Q: What does HSE06+D3(BJ) give for Ta substituting for Zr in ZrPt2Se4Te2 [P3m1] (1 in 4)?
A: The electronic DOS in a window of about ±0.4 eV centered on the Fermi energy is 0.199 states/eV per atom.

Q: What does r2SCAN give for MoCrP4 [Cm, No. 8]?
A: The ρ_calc is 5.520 g/cm3, the average nearest-neighbor distance ⟨dNN⟩ is 2.349 angstrom, the a-axis lattice constant is 8.320 angstrom, the b-axis length is 3.097 angstrom, the c is 7.288 angstrom and the conventional-cell β is 119.4 °.

Q: What does vdW-DF-cx give for Ta2W5 [C2/m, No. 12] (remark: doubtful: it includes the strain energy of another functional's geometry)?
A: The heat of formation is -0.10 eV/atom.

Q: What does HSE06 give for a (10-10)-oriented surface of HfCuZn [P-62m, No. 189] (11.7-Å-thick slab)?
A: The work function Φ is 3.89 eV.

Task: estimate the r2SCAN result for an As substitutional on Nb in β-diniobium carbide [P-31m, No. 162] (1 out of 18).
Answer: electronic DOS in a window of about ±0.4 eV centered on the Fermi energy 0.428 states/eV per atom

Task: estimate the PET-OMat-S (machine-learned potential) result for a (001)-oriented surface of V5Se2S2 [C2/m, No. 12] (12.9-Å-thick slab).
Answer: E_surf 0.49 J/m^2

Q: What does rVV10 give for a 2D slab of NbCrS5 [P21/m, No. 11] (2L)?
A: The magnetization M is 0.36 μ_B/atom.

Q: What does r2SCAN give for a Fe substitutional on Al in RuCu3Al8 [Pm-3m, No. 221] (1 out of 32)?
A: The substitution energy E_sub is 1.47 eV.

Task: estimate the PBEsol+D3(BJ) result for a 2D slab of Ga4Se3S [C2/m, No. 12] (3L) (remark: doubtful).
Answer: electron affinity χ 3.97 eV

Q: What does PBEsol give for Ir4Co5 [I4/mmm, No. 139]?
A: The magnetization M is 0.63 μ_B/atom.

Q: What does r2SCAN+D3(BJ) give for a Sb substitutional on Ti in TiMoSSe3 [P-6m2, No. 187] (1 out of 6)?
A: The electronic DOS in a window of about ±0.4 eV centered on the Fermi energy is 0.268 states/eV per atom.

Task: estimate the r2SCAN result for a (110)-oriented surface of V2Pd5 [C2/c, No. 15] (8.7-Å-thick slab).
Answer: E_surf 1.68 J/m^2

Task: estimate the SevenNet-l3i5 (machine-learned potential) result for Hf3Co [Cmcm, No. 63].
Answer: mean atomic volume 19.2 Å³ per atom

Q: What does HISS give for Au3SnSb2 [Fmmm, No. 69]?
A: The electronic DOS in a window of about ±0.4 eV centered on the Fermi energy is 0.318 states/eV per atom.

Task: estimate the PBEsol result for a Mo substitutional on Bi in BaLaNiBiO6 [Cm, No. 8] (1 out of 4).
Answer: net μ_spin per cell 3 Bohr magnetons and largest local magnetic moment (spin contribution) 0.829 Bohr magnetons

Q: What does r2SCAN+rVV10 give for TiCo2Se3 [P21/m, No. 11]?
A: The a-axis lattice constant is 7.076 angstrom, the b-axis length is 3.521 angstrom, the c is 9.679 angstrom, the ρ_calc is 5.696 g/cm3, the average nearest-neighbor distance ⟨dNN⟩ is 2.402 angstrom and the conventional-cell β is 103.2 °.

Task: estimate the PBEsol result for K2LaO6At [Fm-3m, No. 225].
Answer: calculated lowest direct band-gap energy E_dir 0.835 eV

Task: estimate the r2SCAN result for a (110)-oriented surface of NaCl-type ruthenium monohydride (11.2-Å-thick slab).
Answer: E_surf 2.39 J/m^2

Q: What does HSE06 give for a (11-20)-oriented surface of potassium hexafluoroosmate(V) [R-3, No. 148] (3.8-Å-thick slab)?
A: The ionisation energy is 8.93 eV.

Task: estimate the r2SCAN result for Zr3C2N [C2/m].
Answer: electronic DOS in a window of about ±0.4 eV centered on the Fermi energy 0.176 states/eV per atom

Q: What does PBEsol give for La2PdN2 [I4/mmm, No. 139]?
A: The bulk modulus B is 120 GPa.

Task: estimate the r2SCAN result for a (010)-oriented surface of CdZn4Te5 [Cm, No. 8] (8.7-Å-thick slab).
Answer: E_surf 0.29 J/m^2

Q: What does r2SCAN+D3(BJ)-ATM give for neutral antisite Al on the As sublattice (site 1 of 4) in InAl5P2As4 [P1, No. 1] (24 atoms per supercell) (remark: doubtful: the moment doesn't fit the electron count, so bands are partly filled on this k-mesh)?
A: The net μ_spin per cell is 1.333 Bohr magnetons and the largest local magnetic moment (spin contribution) is 0.235 Bohr magnetons.

Q: What does r2SCAN give for Cs3GaF6 [R-3, No. 148]?
A: The mean atomic volume is 20.7 Å³ per atom.
As measured, Cs3GaF6 (Fm-3m) has a volume of 21.08 Å³/atom (diffraction).

Task: estimate the HSE12s result for the (100) surface of GaI2 [C2] (20.6 Å film).
Answer: calculated bandgap energy 3.38 eV

Q: What does PBEsol give for a (010)-oriented surface of Nb2CoSi2 [C2/m, No. 12] (7.3-Å-thick slab)?
A: The work function Φ is 4.59 eV.

Q: What does r2SCAN+SOC give for the (11-20) surface of Mg2Pd3Sn2 [R3m] (11.2 Å film) (remark: doubtful: it includes the strain energy of another functional's geometry)?
A: The E_surf is 1.01 J/m^2.

Task: estimate the vdW-DF3-opt1 result for a (100)-oriented surface of Zr2CoNi [P21/m, No. 11] (9.8-Å-thick slab) (remark: doubtful: it includes the strain energy of another functional's geometry).
Answer: E_surf 1.79 J/m^2

Task: estimate the rVV10 result for a neutral vacancy on the S sublattice (next to 3 Hf) in HfPt2S2Se4 [P3m1, No. 156] (supercell size: 36 atoms, reference: pure elements).
Answer: energy of formation 4.37 eV

Task: estimate the r2SCAN+rVV10 result for a (11-20)-oriented surface of potassium hydrogen sulfide [R3m, No. 160] (12.3-Å-thick slab) (remark: doubtful: it includes the strain energy of another functional's geometry).
Answer: E_surf 0.30 J/m^2

Q: What does PBEsol+DMFT give for Sc6Fe3Zn3B2C [C2/m]?
A: The highest long-lived on-site d-electron moment in the paramagnetic (PM) phase is 0.545 Bohr magnetons, the highest instantaneous on-site magnetic moment of the d electrons is 1.833 Bohr magnetons and the quasiparticle mass enhancement is 1.318.

Q: What does PBEsol give for Cu3NbSe3Te [R3m, No. 160]?
A: The calculated width of the largest electronic gap close to EF is 1.133 eV and the calculated E_gap (HOMO-LUMO) is 1.133 eV.